{"compound": "NaCl-type NaBr", "lab value": "shear modulus 11.6 GPa, Young's modulus 28 GPa (cubic, 293 K, polycrystal average from single-crystal data), Poisson's ratio 0.26 (cubic, 293 K, polycrystal average from single-crystal data), longitudinal speed of sound 3.357 km/s (rock salt, 298 K, Hill average of single-crystal elastic constants, ultrasonic pulse), transverse speed of sound 1.912 km/s (rock salt, 300 K, Hill average of single-crystal elastic constants, ultrasonic pulse)", "method": "revPBE", "shear modulus (Hill average) [GPa]": 9.72, "Young's modulus (Hill average) [GPa]": 24.28, "energy relative to the CsCl type structure [meV/atom]": -141.5, "Poisson's ratio (Hill average)": 0.248, "longitudinal speed of sound in a polycrystal [km/s]": 3.166, "transverse speed of sound in a polycrystal [km/s]": 1.832}
{"compound": "B19′ TiNi", "system": "-3% biaxial strain in the (010) plane", "method": "PET-MAD-S 1.6 (machine-learned potential)", "remark": "without LO-TO splitting", "highest zone-center phonon [cm-1]": 264}
{"compound": "Sn₄AsF₄Cl", "space_group": "Cm", "method": "vdW-DF2", "formation energy [eV/atom]": -1.68}
{"compound": "ordered Hf₀.₅Zr₀.₅O₂", "space_group": "Cmmm", "method": "GW (G₀W₀@LDA)", "calculated smallest direct gap [eV]": 5.492}